Calculated properties

ordered W0.5Mo0.5 (Ama2, #40), -1.2% [010] uniaxial strain
functional: r2SCAN meta-GGA
volume: 16.0 Å³ per atom

Zr2Si3C3Sn2 (R3m), on the lattice of Ti2Si3C3Sn2
functional: DFT-LDA
density of states within about 0.2 eV of the Fermi level: 0.265 states/eV per atom

Ni1 Si2 (I4/mcm, #140)
functional: r2SCAN meta-GGA
energy of formation: -0.14 eV per atom
experiment: Ni1 Si2 (CaF2 type, Fm-3m): formation enthalpy -20.7 kcal/mol

Bi1 Hf1 K1 O6 Sr1 (F-43m, #216), biaxially strained by +1.5% in the (111) plane
functional: GLLB-SC
remark: doubtful
mean electron mass: 0.35 electron masses

C1 Ga1 Sn1 V1 (P3m1, #156)
functional: DFT (PBEsol)
net moment: 0.00 μB per atom

Ca1 O3 Ti1 (Pm-3m, #221), same cell size and shape as PbTiO3
functional: PBEsol0
theoretical smallest direct gap: 4.358 eV
experiment: unstrained Ca1 O3 Ti1 (orthorhombic perovskite, Pnma): smallest direct gap 3.5 eV (Gamma-Gamma, approximate)

wurtzite CdTe
functional: Stillinger-Weber (force field)
volume: 34.0 Å³ per atom
experiment: CdTe (F-43m): volume 34.01 Å³/atom (diffraction)

WReS2Te2 (Pm)
functional: r2SCAN+rVV10
remark: doubtful: it includes the strain energy of another functional's geometry
energy of formation: -0.33 eV per atom

Hf1 S1 Se1, two-dimensional crystal
functional: DFT (PBEsol)
ionization potential: 5.72 eV

As3 Cs5 Sr2 (I4/mmm, #139), biaxially strained by +0.75% in the (100) plane
functional: DFT (PBE)
volume: 43.8 Å³ per atom

Ca1 O3 Sn1 (P4mm, #99)
functional: MACE-MPA-0+D3(BJ) (machine-learned potential)
energy relative to the Pm-3m structure: -30.00 meV/atom

hexagonal diamond Sn
functional: PET-OMat-S (machine-learned potential)
lowest optical phonon at the zone centre (negative if imaginary): 29.84 cm⁻¹

NaMnVF6 (P42nm), -0.5% biaxial strain in the (001) plane
functional: HSEsol
largest spin moment on one atom: 4.634 μB

C5 Si3 Ti2 (R3m, #160)
functional: r2SCAN meta-GGA
volume: 11.4 Å³ per atom

Ga4As3P (P-43m)
functional: SCAN
volume: 22.0 Å³ per atom

ordered Ge0.5Si2.5N4 (Pm, #6)
functional: SevenNet-l3i5 (machine-learned potential)
volume: 10.9 Å³ per atom

NaCrN2 (I-42d)
functional: DFT (PBEsol)
density of states within about 0.2 eV of the Fermi level: 0.525 states/eV per atom
spin polarisation near the Fermi level: 11.16 %
largest spin moment on one atom: 0.698 μB

ordered In0.25Ga0.25Al0.5N (Pm, #6), (001) plane strained biaxially by +2%, remaining dimensions unchanged
functional: WC
mean electron mass: 0.18 electron masses

Mn1 Sn1 Ti2 (Fm-3m, #225)
functional: PET-OMat-S (machine-learned potential)
volume: 16.6 Å³ per atom

Co1 Ni1 Sn4 (P4/mmm, #123)
functional: DFT (PBEsol)
lattice constant a: 4.350 Å
lattice constant c: 6.133 Å
density: 8.477 g/cm³
mean distance to the nearest neighbour: 2.656 Å

Sr2InTaN4 (C2/m)
functional: DFT (PBEsol)
theoretical smallest direct gap: 1.046 eV

ordered In0.2Ga0.8P (R3m, #160), pressure: 1.5 GPa
functional: SCAN
hole mass (harmonic mean over directions): 0.284 m_e

Al1 Nb1 O6 Pb2 (P4/mmm, #123)
functional: DFT (PBEsol)
lattice constant a: 3.942 Å
lattice constant c: 7.800 Å
density: 8.634 g/cm³
mean distance to the nearest neighbour: 2.082 Å
shortest distance from Al to its first shell of neighbours: 1.922 Å
longest distance from Al to its first shell of neighbours: 1.971 Å

C2 Lu1 Tl1 Zn1 (P-4m2, #115)
functional: SevenNet-0 (machine-learned potential)
lowest optical phonon at the zone centre (negative if imaginary): 33.52 cm⁻¹